Simulation summary

Formula & Space group & System & Functional & Remark & Result & measured \\
\hline
VPt3S8 & C2/m & - & rVV10 & - & total magnetic moment per atom 0.09 Bohr magnetons per atom & - \\
ordered GeS$_{0.5}$Te$_{1.5}$ & #164 & - & rev-vdW-DF2 & - & formation enthalpy -0.02 eV/atom & - \\
TaRuCu$_3$Pt & #8 & 42% unlike-species pairs, Cm ordering & PBEsol+SOC & doubtful: it includes the strain energy of another functional's geometry & formation enthalpy -0.06 eV/atom & - \\
SrC$_6$ & #221 & - & PET-OMat-S (machine-learned potential) & - & average volume per atom 10.2 Å³/atom & - \\
β-KrF$_2$ & #136 & pressurized to 1 GPa & mTASK & doubtful & electron effective mass 1.78 m_0 & - \\
Na2AuCoO4 & Pm & +1% biaxial strain in the (100) plane & DFT-r2SCAN & - & maximum site-projected spin moment 1.680 μB & - \\
TaIrCoZn & F-43m & - & DFT-HSE06 & - & total magnetic moment per atom 0.25 Bohr magnetons per atom & - \\
BeHg$_6$Te$_7$ & #146 & - & DFT-r2SCAN & - & formation enthalpy -0.22 eV/atom & - \\
MgCd$_2$Zn$_2$O$_5$ & #119 & - & DFT-PBEsol & - & extinction coefficient k at 193 nm 0.623 & - \\
YGe & #194 & wurtzite starting geometry & DFT-PBEsol & - & formation enthalpy -0.31 eV/atom & - \\
Y6IrO12 & R-3 & +1.5% uniaxial strain along [0001] & DFT-PBEsol & - & average volume per atom 13.3 Å³/atom & - \\
AgBiSiSe$_4$ & #82 & in the AgInSiSe$_4$ lattice & DFT-HSE06 & - & theoretical E$_{gap}$ 1.03 eV & - \\
Ba2BiTaO6 & C2/m & +1.5% biaxial strain in the (010) plane & DFT-PBEsol & - & theoretical lowest direct band-gap energy E$_{dir}$ 2.387 eV & Ba2BiTaO6 (R-3): band gap 3.2 eV (film, 40 nm, optical absorption) \\
Mg$_7$Se$_5$Te$_2$ & #160 & - & DFT-PBEsol & - & average volume per atom 28.1 Å³/atom & - \\
Ca$_2$Mo$_2$NO$_5$ & #123 & - & DFT (LDA) & - & theoretical E$_{gap}$ 0.00 eV & - \\
Lu2SSe2 & Immm & -1% uniaxial strain along [001] & mTASK & - & electron effective mass 0.41 m_0 & - \\